Computed values

* Ti₆In₂O [P4/mmm]: PBEsol density 6.290 g/cm3, average nearest-neighbour interatomic distance 2.445 angstrom, cell length a 4.144 angstrom, cell parameter along the c axis 8.189 angstrom, average O-site bond length (6 nearest neighbors) 2.097 angstrom
* Ca₂CdTeO₆ [R3]: B1WC theoretical lowest direct band-gap energy E_dir 3.747 eV; vs experiment: Ca2CdTeO6 (P21/c): band gap 3.9 eV (powder, diffuse reflectance)
* RhPSe [P2₁3]: PET-OMat-S (machine-learned potential) (remark: without LO-TO splitting) highest-frequency Γ mode without LO–TO splitting 390 cm⁻¹
* Hf₂MoPt [P4/mmm]: rev-vdW-DF2 N(E) within ~0.2 eV of E_F 0.687 states/eV per atom, mean carrier speed at the Fermi energy 4.091 10⁵ m/s
* MgZn₃S₃Se [R3m]: RS-DDH theoretical lowest direct band-gap energy E_dir 3.115 eV
* Al₅P₃As₂ [R3m]: PET-MAD-S 1.6 (machine-learned potential) enthalpy of formation -0.68 eV per atom
* La2Ag2O5 [C2/m], -1.5% biaxial strain in the (100) plane: PBEsol (remark: without LO-TO splitting) highest-frequency Γ mode without LO–TO splitting 565 cm⁻¹
* Hf₅ZrGa₂N₂ [Amm2]: PBEsol (remark: without LO-TO splitting) highest-frequency Γ mode without LO–TO splitting 557 cm⁻¹
* TiSiC₂ [P6₃mc], -1.5% biaxial strain parallel to (101̄0): r2SCAN E_strain 6.095 meV atom⁻¹, average in-plane stress (σ_xx + σ_yy)/2 (tensile > 0) -5.481 GPa
* TiNbGe2Si2 [F222]: r2SCAN enthalpy of formation -0.43 eV per atom
* GeIrF6 [R-3]: SevenNet-l3i5 (machine-learned potential) (remark: without LO-TO splitting) highest-frequency Γ mode without LO–TO splitting 516 cm⁻¹
* Ag₂CdGeSeTe₃ [Cm], uniaxial strain ε = -1% along [100]: MACE-MPA-0 (machine-learned potential) average volume per atom 31.8 A^3/atom
* Hf₃TaC₂N₂ [P4/mmm]: LDA theoretical VBM–CBM gap 0.00 eV
* BaAl₂Se₂Te₂ [Cccm], uniaxial strain ε = +2% along [100]: DD-r2SCANH+SOC theoretical VBM–CBM gap 3.37 eV
* ScTiAg₂ [Pmma]: SevenNet-l3i5 (machine-learned potential) (remark: doubtful: it relaxed to a cell whose proportions differ from the given one's by over 8%) bulk modulus B 101 GPa
* Ba2AlSi [Amm2]: SevenNet-0 (machine-learned potential) Hill shear modulus 8.74 GPa, Hill-averaged Young's modulus 23.20 GPa, Poisson's ratio (Voigt–Reuss–Hill average) 0.328, speed of sound (longitudinal, polycrystalline) 2.943 km/s, aggregate shear-wave velocity V_S 1.489 km/s, θ_D from elastic constants 152.3 K
* HfZn2Sb [I-4m2]: PBEsol electron-phonon resistivity at 300 K 21.1 μΩ cm
* Hg3SnSeTe3 [P4/mmm]: PET-OMAD-S (machine-learned potential) average volume per atom 26.9 A^3/atom
* AcGaF6 [R-3m], at 8 GPa: PBEsol theoretical VBM–CBM gap 6.44 eV
* PbSb2O6-type CaSb2O6 [P-31m], -1.5% biaxial strain in the (0001) plane: mBJ (remark: doubtful) harmonic average of the effective mass of holes over crystal directions 4.517 m₀
* RbMgH₂F [P4/mmm], +2.25% strain along [110], no Poisson relaxation: r2SCAN+D4+SOC E_strain 1.966 meV atom⁻¹, uniaxial stress (tension positive) 2.017 GPa
* B1 CrC, +0.8% biaxial strain parallel to (110): r2SCAN+SOC N(E) within ~0.2 eV of E_F 0.441 states/eV per atom, largest local magnetic moment (spin contribution) 2.195 Bohr magnetons, maximum absolute local orbital moment 0.021 Bohr magnetons
* Al₄HfTiO₁₀ [Amm2]: PBEsol average volume per atom 10.6 A^3/atom
* Ta4Nb4MnFe [Cmmm]: r2SCAN theoretical VBM–CBM gap 0.00 eV
* AuAgSn [P4/nmm]: MS0 N(E) within ~0.2 eV of E_F 0.324 states/eV per atom
* Ca₃PN₃ [P4/mmm]: MS0 enthalpy of formation -0.70 eV per atom
* Cd2AlBiO6 [R3]: PBEsol+SOC theoretical VBM–CBM gap 0.75 eV
* PtPdAgSb [F4̄3m]: LDA (remark: doubtful: it includes the strain energy of another functional's geometry) enthalpy of formation -0.16 eV per atom
* orthorhombic CsPbBr3 [Pnma], +2.4% uniaxial strain along [100]: HLE16 (remark: doubtful) one-third of the trace of the high-frequency dielectric tensor 2.973, directionally averaged long-wavelength refractive index 1.724
* CrS [P6₃/mmc]: r2SCAN+rVV10 (remark: not the ground state) average volume per atom 16.4 A^3/atom; vs experiment: volume 14.81 Å³/atom (diffraction)
* Zr₆Sn₂O [Fm3̄m], at the lattice parameters of Ti₆Sn₂O: HSE06 theoretical VBM–CBM gap 0.00 eV
* Ca₂InO₃F [P4/nmm]: vdW-DF3-opt1 harmonic average of the effective mass of holes over crystal directions 0.841 m₀